Computed values

Hf2Zr2Co4ZnCd (C2) / PET-OMat-S (machine-learned potential) / shear modulus (Hill average) 36.81 GPa / Young's modulus (Hill average) 101.4 GPa / highest zone-centre vibration of the computed cell 247.7 cm⁻¹ / energy of mixing from HfZrCo2Zn and HfZrCo2Cd in the Imm2 structure 0.972 meV/atom / Poisson's ratio (Hill average) 0.377 / longitudinal speed of sound in a polycrystal 4.394 km/s
TaPd6Sn (P4/mmm) / r²SCAN / density 12.45 g/cm³ / mean distance to the nearest neighbour 2.756 Å / lattice constant a 3.964 Å / lattice constant c 7.962 Å / mean distance from the Pd site to its 12 nearest neighbours 2.807 Å
MgSc2ZrO6 (R3) / PBEsol / shear modulus (Hill average) 78.26 GPa / Young's modulus (Hill average) 203.4 GPa / elastic constant C11 300.6 GPa / elastic constant C12 145.7 GPa / elastic constant C13 102.3 GPa
Re5Ga (Cmmm), under biaxial strain of -1.5% in the (100) plane / PBEsol / density of states within about 0.2 eV of the Fermi level 0.934 states/eV per atom / energy relative to the unstrained cell 8.960 meV/atom / mean in-plane stress, positive in tension -6.917 GPa
CrWF6 (R-3) / HISS / largest spin moment on one atom 2.550 μB
Pb2CGe (P-4m2) / PET-OMat-S (machine-learned potential) / lowest optical phonon at the zone centre (negative if imaginary) 28.99 cm⁻¹
YZrZn6 (P-6m2) / PBEsol / volume 16.6 Å³/atom
Zr4NiGa (I422) / r²SCAN / resistivity times mean free path, ρλ (along c) 13.31 10⁻¹⁶ Ω m²
Al3Se2S2 (C2/m) / SG4 / volume 18.4 Å³/atom
ScCu2Al (Fm-3m) / PBEsol / formation energy -0.43 eV/atom
Zr3MoRu2Si3 (Amm2) / PBEsol (remark: without LO-TO splitting) / highest zone-center phonon frequency 411 cm-1
Sc2Co3Ir3B4 (Cmmm) / AM05 / formation energy -0.60 eV/atom
Ti2V3Cu (R-3m) / PBEsol / elastic constant C33 311.1 GPa / elastic constant C44 78.29 GPa / Poisson's ratio (Hill average) 0.304 / longitudinal speed of sound in a polycrystal 6.545 km/s / transverse speed of sound in a polycrystal 3.472 km/s / elastic Debye temperature 479.2 K
orthorhombic lanthanum tantalate / PBEsol / static dielectric constant 45.7; vs measured: LaTaO4 (monoclinic P21/c): static permittivity = 21.2 (ceramic, 300 K, infrared reflectivity fit)
PdCu3 (P63/mmc) / LDA / density of states within about 0.2 eV of the Fermi level 0.328 states/eV per atom / energy relative to the I4/mmm structure -0.32 meV/atom
RbKBaSrI6 (R3) / r²SCAN / calculated band gap 4.70 eV
YScInN3 (Imm2) / mTASK / mean electron effective mass 0.44 m_e
Mg3ZnGe2O8 (R-3m) / HSE06 / volume 10.1 Å³/atom
Sr2Au (Pnnm), under biaxial strain of -1.2% in the (010) plane / HSE06 / volume 42.1 Å³/atom
Na2HgSiSe4 (I-42m) / HSE06 (remark: without LO-TO splitting) / highest zone-center phonon frequency 411 cm-1
MgRhCuZn (Pmmm) / PBEsol / volume 13.5 Å³/atom
CoAl4 (I4/mmm) / PET-OMAD-S (machine-learned potential) / elastic constant C44 35.39 GPa / Poisson's ratio (Hill average) 0.289 / longitudinal speed of sound in a polycrystal 6.500 km/s / transverse speed of sound in a polycrystal 3.538 km/s / elastic Debye temperature 485.7 K
TlBiCl6 (P312) / rVV10 / lowest optical phonon at the zone centre (negative if imaginary) 29.21 cm⁻¹
Co2PtPdSi2 (P4mm), +2.25% uniaxial deformation along [110] / HSE06 / lowest optical phonon at the zone centre (negative if imaginary) 92.06 cm⁻¹